Computed values

With MACE-MPA-0 (machine-learned potential), we obtain for NiPdSi2 [No. 11] a formation enthalpy of -0.52 eV atom⁻¹.

With r2SCAN, we obtain for S4SeSn2Te3Zr2 [No. 6] (superlattice, 2/2 stacking) (remark: doubtful: it includes the strain energy of another functional's geometry) a formation enthalpy of -0.87 eV atom⁻¹.

With PBE, we obtain for Ti2MoWCN [Pmm2] (2 + 2 superlattice) a formation enthalpy of -0.60 eV atom⁻¹.

With PBEsol, we obtain for Ge2HfSi2V2Zr [No. 25] (superlattice, 1/1 stacking) a formation enthalpy of -0.37 eV atom⁻¹.

Calculations on AuSnY [No. 186] with PET-OMat-S (machine-learned potential) yield a formation enthalpy of -0.85 eV atom⁻¹.

Calculations on NaAgO [Pmmm] (1 + 1 superlattice) with PBEsol yield a formation enthalpy of -0.73 eV atom⁻¹.

Calculations on a sheet of WSTe with r2SCAN (remark: doubtful: it includes the strain energy of another functional's geometry) yield a formation enthalpy of -0.42 eV atom⁻¹.

Calculations on CGeSi6Sn4 [No. 115] (superlattice, 1/1 stacking) with PET-OMAD-S (machine-learned potential) yield a formation enthalpy of 0.34 eV atom⁻¹.

With PBE+D3(BJ), we obtain for a sheet of SiSSe a formation enthalpy of -0.43 eV atom⁻¹.

Calculations on NbP (niobium monophosphide) [No. 109] with PBEsol yield a formation enthalpy of -1.11 eV atom⁻¹.

With PET-OMat-S (machine-learned potential), we obtain for CNTaW [No. 156] (superlattice, 3/3 stacking) a formation enthalpy of -0.06 eV atom⁻¹.

With MACE-MPA-0+D3(BJ) (machine-learned potential), we obtain for ordered Ge0.5Si0.5O2 [No. 31] a formation enthalpy of -2.37 eV atom⁻¹.

Calculations on CaMg2Bi2 [P-3m1] with PBE yield a formation enthalpy of -0.56 eV atom⁻¹.

With LDA, we obtain for AlCdCuMn [No. 99] (remark: doubtful: it includes the strain energy of another functional's geometry) a formation enthalpy of 0.02 eV atom⁻¹.

Calculations on cubic Laves phase SrPd2 [Fd-3m] with r2SCAN yield a formation enthalpy of -0.67 eV atom⁻¹.

With MACE-MPA-0+D3(BJ) (machine-learned potential), we obtain for AlBi2O6Sc [No. 160] (superlattice, 2/2 stacking) a formation enthalpy of -2.43 eV atom⁻¹.

With PBEsol, we obtain for cubic perovskite lanthanum aluminium oxide a formation enthalpy of -3.41 eV atom⁻¹. Experimentally, LaAlO3 (perovskite, R-3c) has a formation enthalpy of -1801.6 kJ/mol, or -3.7345 eV/atom (298 K).

Calculations on CsTaSe3 [P63mc] with PBE (remark: doubtful: it includes the strain energy of another functional's geometry) yield a formation enthalpy of -1.00 eV atom⁻¹.

With revPBE+D3(BJ), we obtain for GeLiMgNaO4 [No. 8] (superlattice, 1/1 stacking) (remark: doubtful: it includes the strain energy of another functional's geometry) a formation enthalpy of -2.12 eV atom⁻¹.

Calculations on α-zirconium monosilicide [No. 62] with PET-OMat-S (machine-learned potential) yield a formation enthalpy of -0.94 eV atom⁻¹. In experiments on it, the formation enthalpy is -37 kcal/mol (FeB type, 298 K).

Calculations on Li6O2BrCl [P4/mmm] (2 + 2 superlattice) with r2SCAN yield a formation enthalpy of -1.98 eV atom⁻¹.

With LDA, we obtain for In2MnNi [No. 123] (remark: doubtful: it includes the strain energy of another functional's geometry) a formation enthalpy of 0.09 eV atom⁻¹.

With PBEsol, we obtain for Li2NbO6Ta [No. 146] a formation enthalpy of -2.73 eV atom⁻¹.

Calculations on cubic barium zirconium oxide [No. 221] with PBE yield a formation enthalpy of -3.29 eV atom⁻¹. When BaZrO3 (Pm-3m) is measured, the formation enthalpy is -1779.4 kJ/mol.

With PBEsol, we obtain for ceria (ceric oxide) [No. 225] a formation enthalpy of -3.50 eV atom⁻¹. Experiment gives CeO2 (Fm-3m) a formation enthalpy of -1089 kJ/mol (cerianite, 298.15 K).

With PBEsol, we obtain for Li2NbO7SrTa [No. 107] (superlattice, 1/1 stacking) a formation enthalpy of -2.84 eV atom⁻¹.

With PBEsol, we obtain for PbSeSnTe [No. 123] (remark: doubtful: it includes the strain energy of another functional's geometry) a formation enthalpy of -0.35 eV atom⁻¹.

With PBEsol, we obtain for AlAs2Bi2GaIn2 [No. 25] (superlattice, 2/2 stacking) a formation enthalpy of -0.06 eV atom⁻¹.

With MACE-MPA-0 (machine-learned potential), we obtain for Cu2GeLi4Sb [No. 115] (superlattice, 1/1 stacking) a formation enthalpy of -0.38 eV atom⁻¹.

Calculations on SiSe2 (silicon(IV) selenide) [No. 122] with revPBE (remark: doubtful: it includes the strain energy of another functional's geometry) yield a formation enthalpy of -0.39 eV atom⁻¹. In experiments on SiSe2 (Ibam), the formation enthalpy is -180 kJ/mol (298 K, thermochemical tables).

With r2SCAN, we obtain for LaY2AlO6 [R3] a formation enthalpy of -3.57 eV atom⁻¹.

Calculations on Zr2TaNbN4 [P21/m] (2 + 2 superlattice) with TPSS (remark: doubtful: it includes the strain energy of another functional's geometry) yield a formation enthalpy of -1.44 eV atom⁻¹.